Computed values

t-hafnium dioxide(1 0 0) surface, 3.6 Å film | r2SCAN meta-GGA | electron affinity (EA) 1.99 eV; vs experimental value: HfO2 (phase not stated): electron affinity 2.7 eV
orthorhombic germanium(II) sulfide, isolated sheet, 1 layer | DFT-LDA | electron affinity (EA) 3.65 eV; vs experimental value: GeS (Pnma): electron affinity 4.11 eV (photoemission ionisation energy minus band gap)
Zn5S2Se2Te (space group Imm2), (100) surface, 8.0 Å film | DFT (PBEsol) | electron affinity (EA) 3.73 eV
rhombohedral ZnGeN2 (zinc germanium dinitride) (space group R3m), (11-20) slab, 8.1 Å film | HSE06 hybrid DFT | electron affinity (EA) 4.91 eV
trigonal Li2N2Sn(11-20) surface (space group P-3m1), 8.1 Å film | revPBE+D3(BJ) | electron affinity (EA) 3.50 eV
CdZn2S2Se (space group I-4m2), (100) surface, 9.9 Å film | MS2 | electron affinity (EA) 3.87 eV
Ge3Si (space group P63mc), (10-10) surface, 7.0 Å film, hydrogen-capped | DFT (PBE) | electron affinity (EA) 3.57 eV
cubic SrH2 (strontium dihydride) (space group Fm-3m), (1 1 1) slab, 10.2 Å film | HSE06@PBE | electron affinity (EA) 2.19 eV
Ge2Sb2Te5 (space group Cm), (010) surface, 12.0 Å film | DFT (PBEsol) | electron affinity (EA) 4.21 eV
α-tin(II) sulfide(0 1 0) surface, 10.1 Å film | DFT (PBEsol) (remark: doubtful: this method may have relaxed the cell to another structure than the given one) | electron affinity (EA) 4.20 eV; vs experimental value: SnS (Pnma): electron affinity 3.65 eV (single crystal, 300 K, XPS and IPES)
PbO (space group P4/nmm), sheet, 1 layer | rVV10 | electron affinity (EA) 2.25 eV
monoclinic SSeW (space group Pm), isolated sheet, 4 layers | DFT (PBE) (remark: doubtful) | electron affinity (EA) 3.71 eV
monoclinic Mo2S4Se2W (space group Cm), isolated sheet, 2 layers | HSE06@PBE (remark: doubtful) | electron affinity (EA) 3.59 eV
Al5GaN6, film, in (10-10) orientation,, about 9 Å thick ({11-20} on the underlying hexagonal axes), with In for the outermost Al | optB88-vdW | electron affinity (EA) 4.22 eV
trigonal PbSi5(11-20) surface (space group P3m1), 8.0 Å film | DFT (PBEsol) | electron affinity (EA) 4.82 eV
Hf2S6Zr, isolated sheet | HSE06@PBE | electron affinity (EA) 4.77 eV